DFT results

Zn<sub>2</sub>GaNO<sub>2</sub> (Cmc2<sub>1</sub>, no. 36) was studied in r2SCAN+rVV10, where its calculated widest gap near the Fermi level equals 1.548 eV and its calculated gap between filled and empty levels equals 1.548 eV. Within RS-DDH, SiWO<sub>5</sub> (C2/c, no. 15) is found to have a calculated widest gap near the Fermi level of 4.433 eV and a calculated gap between filled and empty levels of 4.433 eV. A Ni<sub>Pb</sub> center in scrutinyite (PbO<sub>2</sub>) (1 out of 8) was studied in HSE06 hybrid DFT, where its calculated widest gap near the Fermi level equals 0.745 eV and its calculated gap between filled and empty levels equals 0.745 eV. When undoped PbO2 (β, P42/mnm) is measured, the optical gap is 1.7 eV. A V<sub>Ca</sub><sup>0</sup> center in CaMg<sub>2</sub>S<sub>3</sub> (Immm, no. 71) (30 atoms per supercell) was studied in r2SCAN meta-GGA (remark: doubtful: the moment doesn't fit the electron count, so bands are partly filled on this k-mesh), where its calculated widest gap near the Fermi level equals 3.723 eV and its calculated gap between filled and empty levels equals 0.000 eV. An O<sub>i</sub><sup>0</sup> center in Ga<sub>5</sub>P<sub>4</sub>Sb (I-4, no. 82) (30 atoms per supercell) was studied in HSE06 hybrid DFT, where its calculated widest gap near the Fermi level equals 1.981 eV and its calculated gap between filled and empty levels equals 1.981 eV. Si substituting for Ge in PdGeSe3 (C2/m) (1 in 6) was studied in r2SCAN+rVV10, where its calculated widest gap near the Fermi level equals 0.997 eV and its calculated gap between filled and empty levels equals 0.997 eV. Within HSE06 hybrid DFT, a Bi<sub>La</sub><sup>0</sup> center in BaLaNiBiO<sub>6</sub> (Cm, no. 8) (40 atoms per supercell) is found to have a calculated widest gap near the Fermi level of 0.224 eV and a calculated gap between filled and empty levels of 0.224 eV. Within HSE06 hybrid DFT, a neutral Hg-on-Tl antisite in HgTl2F2 (I4/mmm) (25-atom cell) is found to have a calculated widest gap near the Fermi level of 0.798 eV and a calculated gap between filled and empty levels of 0.000 eV. Within HSE06 hybrid DFT, a neutral As interstitial in ZnAs2 (I4122) (24-atom cell) is found to have a calculated widest gap near the Fermi level of 0.614 eV and a calculated gap between filled and empty levels of 0.000 eV. Measurements on undoped ZnAs2 (P21/c) find a band gap of 0.92 eV. Within HSE06 hybrid DFT, a Cl<sub>Te</sub> center (site 3 of 3) in Cd<sub>5</sub>HgTe<sub>6</sub> (P1, no. 1) (1 out of 18) is found to have a calculated widest gap near the Fermi level of 1.096 eV and a calculated gap between filled and empty levels of 0.000 eV. Within DFT (PBEsol), Rh substituting for Si (site 2 of 2) in 4H-SiC (P63mc) (1 in 16) (remark: doubtful) is found to have a calculated widest gap near the Fermi level of 0.546 eV. When undoped SiC (4H, P63mc) is measured, the band gap is 3.23 eV (approximate). Within DFT (PBEsol), RbC<sub>2</sub>N<sub>2</sub>I<sub>3</sub> (Pmmn, no. 59) is found to have a calculated widest gap near the Fermi level of 3.151 eV and a calculated gap between filled and empty levels of 3.151 eV. Ba substituting for K in RbK2Cl3 (Immm) (25% Ba) was studied in TPSS, where its calculated widest gap near the Fermi level equals 5.183 eV and its calculated gap between filled and empty levels equals 0.000 eV. Within HSE06 hybrid DFT, Rb<sub>2</sub>MgFeH<sub>6</sub> (P-3m1, no. 164) is found to have a calculated widest gap near the Fermi level of 3.719 eV and a calculated gap between filled and empty levels of 3.719 eV. Ge substituting for Ga in InGaS3 (P61) (1 in 6) was studied in DFT (PBEsol), where its calculated widest gap near the Fermi level equals 1.556 eV and its calculated gap between filled and empty levels equals 0.000 eV. When undoped InGaS3 (P61) is measured, the band gap is 2.73 eV (imaging spectroscopic ellipsometry). A Ta<sub>Se</sub> center (site 1 of 2) in 3R-GaSe (doped with 7.14% tantalum) was studied in HSEsol (remark: doubtful), where its calculated widest gap near the Fermi level equals 0.479 eV. In the lab, undoped GaSe (R3m) shows a band gap of 2.1 eV (Photoluminescence). Within r2SCAN+rVV10, a Pt<sub>Li</sub> center in Li<sub>2</sub>MnBr<sub>4</sub> (Cmmm, no. 65) (1 out of 8) is found to have a calculated widest gap near the Fermi level of 1.213 eV and a calculated gap between filled and empty levels of 1.213 eV. A V<sub>S</sub><sup>0</sup> center (site 1 of 2) in Zn<sub>6</sub>S<sub>5</sub>Se (P31m, no. 157) (36 atoms per supercell) was studied in mBJ, where its calculated widest gap near the Fermi level equals 2.983 eV and its calculated gap between filled and empty levels equals 2.983 eV. A N<sub>O</sub> center in Cu<sub>2</sub>CdO<sub>4</sub> (I4<sub>1</sub>/a, no. 88) (1 out of 16) was studied in HSE06 hybrid DFT, where its calculated widest gap near the Fermi level equals 1.795 eV, its calculated gap between filled and empty levels equals 1.795 eV, its net spin moment of the cell equals 1 μB and its largest spin moment on one atom equals 0.757 μB. Within HSE06 hybrid DFT, a S<sub>O</sub> center (site 3 of 4) in YLuGe<sub>2</sub>O<sub>7</sub> (C2, no. 5) (1 out of 21) is found to have a calculated widest gap near the Fermi level of 5.136 eV and a calculated gap between filled and empty levels of 5.136 eV. Within r2SCAN meta-GGA, a V<sub>F</sub><sup>0</sup> center in NaMgCuF<sub>6</sub> (P312, no. 149) (27 atoms per supercell) is found to have a calculated widest gap near the Fermi level of 2.952 eV and a calculated gap between filled and empty levels of 0.101 eV. Within DD-RSH-CAM, a C<sub>O</sub> center in double perovskite MgLa<sub>2</sub>GeO<sub>6</sub> (doped with 16.7% carbon) (remark: doubtful) is found to have a calculated widest gap near the Fermi level of 2.013 eV. A V<sub>As</sub><sup>0</sup> center (site 1 of 5) in GaAl<sub>6</sub>P<sub>2</sub>As<sub>5</sub> (R3m, no. 160) (42 atoms per supercell) was studied in HSE06 hybrid DFT (remark: doubtful), where its calculated widest gap near the Fermi level equals 0.763 eV, its net spin moment of the cell equals 0.500 μB and its largest spin moment on one atom equals 0.071 μB. Within r2SCAN0, UO<sub>2</sub>F<sub>2</sub> (R-3m, no. 166) is found to have a calculated widest gap near the Fermi level of 5.921 eV and a calculated gap between filled and empty levels of 5.921 eV.